Computed values

| compound | symmetry | case | observed | functional | result |
|---|---|---|---|---|---|
| triclinic WSb2O6 | P-1 | - | - | r2SCAN with the gap of HSE06, with independent particles | imaginary refractive index k of the film at 532 nm 0.00; 532 nm refractive index (RI) of the film 2.45 |
| trigonal V4CP3 | P-3m1 | - | - | r²SCAN | density 5.14 g/cm^3; E_coh 5.30 eV/atom; electronic density of states at the Fermi level N(EF) 0.458 per eV per atom |
| tetragonal sodium calcium copper oxide NaCaCu2O4 | I4/mmm | - | - | r²SCAN | smallest principal plasma frequency ħω_p 0.92 eV; principal plasma energy ratio ħω_p,mid/ħω_p,max 1; solar-weighted absorptance of a planar surface 60 %; light transmittance τv of a layer of thickness 10 nm under daylight illumination 64 %; −ε1/ε2 at 633 nm 0.00; R at 633 nm 25 % |
| orthorhombic chromium oxide CrO2 | Pbcn | - | CrO2 (P42/mnm): volume = 9.50 Å³/atom (diffraction) | r2SCAN+U | cell volume per atom 9.4 A^3/atom |
| triclinic ordered Bi2Zr0.75Ti1.25O7(-112) slab | P1 | - | - | r²SCAN | surface formation energy 0.78 J m-2 |
| CdIn2GeN4 | I-42m | - | - | r2SCAN+rVV10 | shear modulus μ 62 GPa; Young's modulus 165 GPa |
| rhombohedral lithium calcium niobium oxide LiCaNb2O6 | R3 | - | - | GGA-PBEsol | density 4.67 g/cm^3; signed distance to the hull of all other phases (positive above) 60 meV per atom; electronic density of states at the Fermi level N(EF) 0.22 per eV per atom |
| L12-ordered AgCu3 | - | - | - | r2SCAN with the coupling to phonons | r2SCAN electronic specific heat coefficient γ, including any spin-orbit correction 3.03 mJ/(mol K²) |
| monoclinic CoSbTe | P2/m | - | - | r²SCAN | site magnetic moment (max.) 0.58 Bohr magnetons; magnetization 0.04 T; magnitude of the spin polarization at the Fermi level 47 %; lowest energy among non-FM spin configurations, referenced to FM 11 meV per magnetic atom |
| monoclinic copper gold oxide CuAuO2 | P21/c | - | - | r2SCAN+U | cell volume per atom 13.1 A^3/atom |
| tetragonal Y-Mg-Ag compound Y2MgAg6 | I4/mmm | - | - | r2SCAN, from the Fermi surface | directionally averaged Drude plasma energy 4.75 eV |
| monoclinic strontium manganese tungsten oxide Sr2MnWO6(011) slab | P21/c | - | - | r²SCAN | surface formation energy 1.10 J m-2 |
| CoPt | I41/amd | - | - | GGA-PBEsol | intrinsic (phonon-limited) resistivity along the easy transport direction at room temperature 6.03 uOhm cm; average current spin polarisation with electron–phonon scattering alone 68 %; magnitude of the average transport spin polarization (electron–phonon scattering only) 68 %; maximum current spin polarization in any direction (electron–phonon scattering only) 74 % |
| tetragonal strontium lanthanum bismuth bromide Sr7LaBi6Br2 | P4/mmm | - | - | r2SCAN+rVV10 | magnetic moment per atom 0.00 μB/atom |
| monoclinic SbS2 | C2/m | - | - | DD-r2SCANH with spin-orbit coupling | computed bandgap energy 1.73 eV |
| AcGe3 | R-3m | - | - | r²SCAN | incompressibility 64 GPa |
| hexagonal scandium tantalum sulfide ScTa3S6 | P6322 | - | - | HSE | magnetic moment per atom 0.00 μB/atom |
| tetragonal calcium platinum silicide CaPt2Si2 | I4/mmm | - | - | r²SCAN | magnetic moment per atom 0.00 μB/atom |
| orthorhombic magnesium tin oxide MgSn2O5 | Cmcm | wavelength: 266, thickness: 1000, diameter: 30, bias: 2, gap: HSE06, bands: semilocal | - | a photodiode's simulation (drift-diffusion, with HSE06's gap and AMSET on r2SCAN's bands) | photodiode 3 dB bandwidth 19.62 GHz; QE at 266 nm 100 %; bandwidth-efficiency product (BEP) 19.56 GHz; photodiode saturation current density 2536.2 A/cm² |
| TiSn3O8 | Cmmm | temperature: 300 | - | Boltzmann equation in PET-MAD, on a structure that the potential relaxed and DFT didn't | coherence fraction κC/κL at room temperature (MLIP, BTE) 2.00 %; four-phonon scattering fraction for heat-carrying phonons at room temperature (BTE, MLIP) 4.0 %; mean free path above which phonons carry half of the heat at room temperature (Boltzmann transport, machine-learned potential) 52.8 nm; 300 K lattice thermal conductivity (LTC) along a from the Peierls–Boltzmann equation using a machine-learned potential 18.32 W/mK; κph,b (300 K, MLIP + BTE) 20.29 W/mK; lattice thermal conductivity along the c axis at room temperature (BTE, MLIP) 29.55 W/mK |
| cubic ordered Hg0.75Cd0.25Te(310) slab | P-43m | - | - | r2SCAN+rVV10 | surface formation energy 0.35 J m-2 |
| monoclinic Sc4SiTe3 | P2/c | - | - | r²SCAN | electron–phonon coupling constant times mean square phonon energy in r2SCAN 99 meV²; Allen–Dynes logarithmic average frequency 17.5 meV |
| orthorhombic Na-Ca-Pd compound Na7Ca2Pd | Cmcm | - | - | r²SCAN | cell volume per atom 35.2 A^3/atom |
| orthorhombic scandium tin sulfide Sc2SnS4 | Pnma | - | - | HSE | computed minimum direct energy gap 1.90 eV |
| monoclinic NS2AsF6 | C2/m | - | - | HSE06 with spin-orbit coupling | HSE06 spin splitting at the conduction band minimum 0.000 meV; energy gap Eg from the HSE06 hybrid functional with spin–orbit interaction 3.33 eV; VBM spin splitting (HSE06) 0.000 meV; HSE06 linear spin-splitting constant α_VBM 0.00 eV Å; coefficient of the k-linear term in the conduction-band-edge spin splitting calculated with HSE06 0.00 eV Å; offset of the smallest direct gap above the band gap from the HSE06 hybrid functional with spin-orbit interaction 0.02 eV |
| trigonal Te3S | P3121 | - | - | r2SCAN+rVV10 | shear modulus μ 13 GPa; Young's modulus 33 GPa |
| triclinic niobium vanadium oxide Nb2VO4 | P1 | - | - | r2SCAN+U | density 5.59 g/cm^3; signed distance to the hull of all other phases (positive above) 58 meV per atom |
| trigonal Nb5C4N | P-3m1 | - | - | r²SCAN | formation energy -0.76 eV/atom |
| tetragonal ZrMn3Rb4O2F10 | P4/mmm | - | - | r2SCAN+rVV10 | magnetic moment per atom 0.00 μB/atom |
| triclinic lanthanum copper tungsten oxide LaCuW2O8 | P-1 | - | - | r²SCAN | shear modulus μ 38 GPa; Young's modulus 101 GPa |
| GaVO4 | C2221 | - | - | r2SCAN+U | density 2.82 g/cm^3; signed distance to the hull of all other phases (positive above) 36 meV per atom |
| Sr2SiO4 | Pnma | - | density = 4.5 g/cm³ (orthorhombic, 298 K) | r²SCAN | density 3.96 g/cm^3; signed distance to the hull of all other phases (positive above) 53 meV per atom; E_coh 6.05 eV/atom |